Simulation summary

When LiAsZr2O6 (P4/mmm) is calculated with DFT-PBE, the mean electron effective mass is 0.43 electron masses. We ran DFT-PBE on hexagonal Mn2SeTe (P-6m2, hexagonal) ((0001) in-plane biaxial strain of -1.6%) and found that its largest spin moment on one atom is 3.847 μB, its energy relative to the unstrained cell is 3.582 meV/atom and its mean in-plane stress, positive in tension is -1.396 GPa. When CuTaO3 (R-3c) (at 4 GPa) is calculated with DFT-PBEsol, the lattice constant a is 5.138 Å, the lattice constant c is 14.09 Å, the density is 9.045 g/cm³, the mean distance to the nearest neighbour is 1.962 Å and the mean distance from the Cu site to its 3 nearest neighbours is 1.955 Å. When Ba2Cu2PSb (P-6m2) (+1% biaxial strain in the (0001) plane) is calculated with PET-OMat-S (machine-learned potential), the volume is 27.0 Å³ per atom. When orthorhombic Mo3W4 (Fmm2, orthorhombic) (uniaxially strained by +2% along [010]) is calculated with DFT-PBEsol, the longest distance from W to its first shell of neighbours is 2.757 Å and the mean transverse strain is -0.567 %. We ran MACE-MPA-0+D3(BJ) (machine-learned potential) on rhombohedral GeO8SiSn2 (R3m, rhombohedral) and found that its lowest optical phonon at the zone centre (negative if imaginary) is -173.1 cm⁻¹. We ran PET-MAD-S 1.6 (machine-learned potential) on monoclinic AgAu3Cu2Sn2 (Pm, monoclinic) (+3% (001) biaxial strain, out-of-plane dimension fixed) and found that its energy relative to the unstrained cell is 20.10 meV/atom and its mean in-plane stress, positive in tension is 5.476 GPa. Experimentally, BN (hexagonal layered, P63/mmc) has a smallest direct gap of 6.36 eV (film, 300 K, photocurrent excitation spectroscopy). When BN (P-6m2) is calculated with GW (G0W0 from PBE), the calculated smallest direct gap is 5.902 eV. When orthorhombic MgO4SiZn (I2_12_12_1, orthorhombic) (+3% shear deformation between [010] and [100]) is calculated with DFT-PBEsol, the energy relative to the unstrained cell is 1.991 meV/atom and the shear stress is 1.876 GPa. When CdZnSe2 (P3m1) is calculated with DFT-PBEsol, the lowest optical phonon at the zone centre (negative if imaginary) is 40.24 cm⁻¹. When trigonal Au3Pd4Sn2 (P-3m1, trigonal) (constrained to the Au3In4Sn2 lattice) is calculated with SCAN, the calculated band gap is 0.00 eV. We ran DFT-PBE on hexagonal CaCo10Ti (P6/mmm, hexagonal) ((0001) in-plane biaxial strain of -4.5%) (remark: doubtful) and found that its calculated band gap is 0.00 eV. We ran MACE-MPA-0 (machine-learned potential) on rhombohedral Al2LaO6Y (R32, rhombohedral) ((10-10) in-plane biaxial strain of -1%) and found that its volume is 10.7 Å³ per atom. We ran DFT-r2SCAN on trigonal GeSi2 (P3m1, trigonal) and found that its shear modulus (Hill average) is 66.04 GPa, its Young's modulus (Hill average) is 159.0 GPa, its elastic constant C11 is 186.0 GPa, its elastic constant C12 is 46.43 GPa and its elastic constant C13 is 36.32 GPa. When RuCoNiSi6 (Imm2) (at 16 GPa) is calculated with PET-OMat-S (machine-learned potential), the volume is 12.7 Å³ per atom. When a two-dimensional crystal of MoSSe3W is calculated with DFT-PBEsol, the formation energy is -0.72 eV per atom.